Simulation summary

* Al2SiTe in I-42d, (110) surface, 10.5 Å film: r2SCAN+SOC EA 4.42 eV
* TiSnPtS₆ in R3, No. 146, isolated sheet, N = 2 layers: rVV10 (remark: doubtful) EA 5.63 eV
* silver thioarsenate in Pmn2₁, No. 31, (100)-oriented surface, 15.5 Å slab: r2SCAN+D3(BJ)-ATM EA 4.58 eV
* rubidium iodate in Pmn2₁, No. 31, (100)-oriented surface, 12.6 Å slab: HISS+SOC EA 2.08 eV
* cobalt phosphosulfide in P2₁/c, No. 14, (010)-oriented surface, 13.4 Å slab: r2SCAN+rVV10 EA 4.91 eV
* ordered Cd₀.₅Hg₀.₅S in Pna2₁, No. 33, (100)-oriented surface, 10.8 Å slab: sX-LDA EA 4.76 eV
* ZrTaN₃ in Pnma, No. 62, (001)-oriented surface, 12.0 Å slab: HLE17 EA 5.62 eV
* dibarium silicide in Pnma, No. 62, (001)-oriented surface, 10.0 Å slab: HSE12s EA 1.80 eV
* Pb₃S₂Se in Immm, No. 71, (010)-oriented surface, 12.0 Å slab: SG4 EA 3.16 eV
* Sn3TeSe8 in R-3m, sheet, 1 layer: rVV10 EA 5.45 eV
* α-V2O5 in Pmmn, (100) surface, 5.3 Å film: DFT-PBEsol EA 5.81 eV; vs experimental value: V2O5 (Pmmn): electron affinity = 6.46 eV
* orthorhombic tin monoselenide in Pnma, No. 62, isolated sheet, N = 2 layers: r2SCAN+rVV10 EA 3.49 eV; vs experimental value: SnSe (orthorhombic (GeS-type, Pnma)): electron affinity = 4.03 eV ((100) face, photoemission plus optical absorption)
* CdZnSSe in Pmn2₁, No. 31, (100)-oriented surface, 6.1 Å slab: r2SCAN+D4 EA 3.66 eV
* HfSeHBr in R3m, No. 160, isolated sheet, N = 2 layers: HISS+SOC (remark: doubtful) EA 5.01 eV
* K2YO6I in Fm-3m, (110) surface, 8.7 Å film: r2SCAN+D3(BJ) EA 3.69 eV
* Pb₃Sn₂SeTe₄ in Imm2, No. 44, (100)-oriented surface, 8.9 Å slab: TM EA 3.86 eV